Calculated properties

At the PBEsol level, W4MoN5 (P-6m2) (+0.8% biaxial strain parallel to (0001)) (remark: doubtful) shows an electronic density of states near the Fermi level (within about 0.2 eV) of 0.553 states/eV per atom and an E_strained − E_unstrained of 2.231 meV per atom. According to PBEsol+SOC, HfNbCN (R3m) has a calculated electronic band gap of 0.00 eV. At the MACE-MPA-0 (machine-learned potential) level, 2H-gallium(III) arsenide shows a volume per atom of 23.7 Å3/atom. Experiment gives GaAs (F-43m) a volume of 22.59 Å³/atom (diffraction). At the MS2 level, RuCu3 (Pmmm) (remark: doubtful: it includes the strain energy of another functional's geometry) shows a formation enthalpy of 0.23 eV/atom. At the PBE+D3(BJ) level, InSbSTe2 (R3m) shows a crystal density of 6.227 g cm⁻³, a mean nearest-neighbor separation of 2.893 angstrom, an a of 4.127 angstrom, a c of 28.41 angstrom and a mean distance between the indium site and the 6 closest atoms of 2.862 angstrom. At the SevenNet-0 (machine-learned potential) level, titanium orthosilicate (Pmma) shows a volume per atom of 20.8 Å3/atom. At the HSE06@PBE level, a sheet of BiGaSe2Te (on the lattice of BiSbSe2Te) (remark: doubtful) shows an E_vac − E_CBM of 5.50 eV. At the LAK level, AgCu2Ge (Pm) ([010] axis strained uniaxially by -4.5%) shows an electronic density of states near the Fermi level (within about 0.2 eV) of 0.245 states/eV per atom. According to HSE06@PBE, Mg2GeSiN4 (I-4) (at p = 10 GPa) has a calculated electronic band gap of 4.85 eV. According to PBEsol, bcc elemental silver has a ⟨vF⟩ of 13.72 10⁵ m/s. At the PBE level, Zr2N2O (P1) (uniaxial ε_[001] = -4.5%, ε⊥ = 0) shows a mean nearest-neighbor separation of 2.076 angstrom, a distance from zirconium to the closest atom in its first coordination shell of 2.041 angstrom and a maximum distance from Zr to its first-shell neighbors of 2.460 angstrom. At the SevenNet-l3i5 (machine-learned potential) level, CdHg3Zn2S6 (P3m1) (remark: without LO-TO splitting) shows a highest optical phonon frequency at Γ of 304 cm^-1.